At the WC level, a Mn2BiAs(11-20) slab (P-6m2) (7.6 Å film) shows a total magnetic moment per atom of 1.59 μ_B/atom. According to r²SCAN, the point defect V_Sb[0] (next to 6 Te) in GeSb2S2Te2 (R3m) (28-atom cell) (remark: doubtful) has a total magnetization of the cell of 0.260 μ_B and a largest local magnetic moment (spin contribution) of 0.038 μ_B. At the MACE-MPA-0+D3(BJ) (machine-learned potential) level, a two-dimensional (2D) nanosheet of nickel dibromide (R-3m) (1 layer) shows an E_form of -0.56 eV per atom. According to r²SCAN, the point defect Ga_Ge in Li2PbGeS4 (I-42m) (1 in 4) has a computed largest energy gap near the Fermi level of 2.565 eV and a computed energy gap between occupied and unoccupied states of 0.000 eV. In experiments on undoped Li2PbGeS4 (I-42m), the band gap is 2.41 eV. According to DFT-LDA, a cubic scandium(III) nitride(110) slab (6.3 Å film) has an electron affinity χ of 2.96 eV. According to GGA-PBE, Ni substituting for Fe in BaFeCoAs2 (I-4m2) (1 in 5) has a lattice constant a of 3.924 Å, a c-axis length of 12.93 Å, an average nearest-neighbor distance at the 4-coordinate dopant site of 2.375 Å and a volume change per atom of 0.288 %. At the HSE level, a TaVO5(010) slab (P21/m) (9.4 Å film) shows a computed E_g (direct) of 2.670 eV. At the GGA-PBEsol level, a titanium(IV) oxide(001) slab (Pnma) (4.5 Å film) shows a surface energy γ of 0.80 J m⁻². Measurements on TiO2 (rutile, P42/mnm) find a mean surface energy of 2.2 J/m² (calorimetry). At the SevenNet-0 (machine-learned potential) level, WGeSi (I4mm) shows an E_form of -0.20 eV per atom. At the PBE+D3 level, a two-dimensional (2D) nanosheet of InGaSSe (R3m) (2 layers) (remark: doubtful) shows an electron affinity χ of 3.91 eV. At the MACE-MPA-0 (machine-learned potential) level, the point defect Pd_Pt[0] in PdPtTe2 (R3m) (28-atom cell, from the pure elements) (remark: doubtful: it includes the strain energy of another functional's geometry) shows a defect formation enthalpy ΔH_f of 0.13 eV. According to GGA-PBE, NiPt2Pd3Si3 (Amm2) has an average volume per atom of 14.1 Å^3/atom.